DFT results

hybrid DFT (HSE06) gives CdNiO2 (P3m1) a magnetic moment of 0.51 μB per atom. r2SCAN+rVV10 predicts that MnFeW2Si4 (Pmm2) (1 + 1 superlattice) has a magnetic moment of 0.44 μB per atom. DFT-PBEsol gives MnSnNP (P3m1) a magnetic moment of 0.47 μB per atom. DFT (LDA) gives FeCo2CSn (P4/mmm) a magnetic moment of 0.00 μB per atom. DFT (r2SCAN) gives Mn2S2TeSe (Pm) (1 + 1 superlattice) a magnetic moment of 1.02 μB per atom. WC predicts that Co2AuZn (C2/m) has a magnetic moment of 0.72 μB per atom. DFT-PBEsol gives an isolated sheet of CoCl2 (cobalt(II) chloride) a magnetic moment of 1.00 μB per atom. In experiments on Cu2MnSnS4 (I-42m), the saturation moment per atom is 0.5875 μB (in a saturating field, 1.4 K, vibrating-sample magnetometry). RPBE gives stannite-type copper manganese tin sulfide a magnetic moment of 0.61 μB per atom. DFT-PBE predicts that Fe2CoPt3NiRh (Pm) (2 + 2 superlattice) has a magnetic moment of 1.24 μB per atom. DFT-PBEsol predicts that CoAg (P-6m2) has a magnetic moment of 0.89 μB per atom. PW91 predicts that CoCuAl2 (P4/mmm) has a magnetic moment of 0.09 μB per atom. DFT-PBEsol gives L21 Co2MnSb a magnetic moment of 1.50 μB per atom. DFT (r2SCAN) gives EuGe2 (europium digermanide) (P6/mmm) a magnetic moment of 2.31 μB per atom. DFT-PBEsol gives Fe4Co (I4/m) a magnetic moment of 2.28 μB per atom. DFT-PBE predicts that Co2Ir2NiCu3 (P2) (1 + 1 superlattice) has a magnetic moment of 0.56 μB per atom. BLYP gives CrFeN2 (P3m1) a magnetic moment of 0.43 μB per atom.